Calculated properties

Zn4Te3S (Cm), P1 configuration, 46% heteroatomic pairs by PW91 => formation energy -0.45 eV/atom
Bi2FeAlO6 (P4/mmm) by SevenNet-l3i5 (machine-learned potential) => volume 11.4 Å³/atom
GaAl2As3 (P3m1), -1.6% uniaxial deformation along [1-100] by DFT-PBEsol => calculated band gap 1.03 eV
zinc-blende SiGe (F-43m), at 4 GPa by DFT-PBE => volume 21.0 Å³/atom
Mg3Cd2Zn3O8 (P3m1) by DFT-PBE => lattice constant a 3.356 Å, lattice constant c 21.86 Å, density 4.844 g/cm³, mean distance to the nearest neighbour 2.013 Å, shortest distance from O to its first shell of neighbours 1.980 Å, longest distance from O to its first shell of neighbours 2.235 Å
ZrTiTe4, sheet, +2.4% biaxial strain in its plane by DFT-PBE => energy relative to the unstrained cell 8.086 meV/atom, mean in-plane stress, positive in tension 1.338 N/m
trigonal Te (P3121), (0001) plane strained biaxially by +1% by hybrid DFT (HSE06) (remark: doubtful: the step to a band edge, which was taken from another method's bands, may not hold here) => calculated band gap 0.42 eV; vs lab value: unstrained Te (hexagonal, P3121): band gap 0.33 eV
CoCu (P-6m2) by DFT (LDA) => net magnetic moment 0.77 μB/atom
rock-salt ZrN (Fm-3m) by DFT-PBEsol => volume 11.8 Å³/atom; vs lab value: volume 11.99 Å³/atom (diffraction)
NaH4N3C3O4 (P-1), +1% uniaxial deformation along [001] by PBE+D3(BJ) => volume 9.9 Å³/atom; vs lab value: unstrained NaH4N3C3O4 (P-1): volume 9.97 Å³/atom (296 K, diffraction)
SnSi7 (P-43m), (001) plane strained biaxially by -0.5% by MACE-MPA-0 (machine-learned potential) (remark: without LO-TO splitting) => highest zone-center phonon frequency 422 cm-1
Ti4S5Se3 (P3m1), P3m1 configuration, 15% heteroatomic pairs by GFN1-xTB (tight binding) (remark: doubtful: it relaxed to a cell whose proportions differ from the given one's by over 8%) => density of states within about 0.4 eV of the Fermi level 0.815 states/eV per atom, energy relative to the P3m1 order with 25% unlike pairs 4.216 meV/atom
Mn2CoNi (P2/m) by DFT (r2SCAN) => density of states within about 0.2 eV of the Fermi level 1.520 states/eV per atom, mean Fermi velocity 2.654 10⁵ m/s
Sn4S4Te3Se, 2D form by DFT-PBEsol => calculated band gap 0.00 eV
fluorite CdF2 (Fm-3m) by HSE06@PBE => calculated band gap 5.09 eV; vs lab value: band gap 8.0 eV (cubic fluorite)
Sn2SSe (R-3m), (11-20) plane strained biaxially by -1.5% by PET-OMat-S (machine-learned potential) => energy relative to the unstrained cell 3.088 meV/atom, mean in-plane stress, positive in tension -1.298 GPa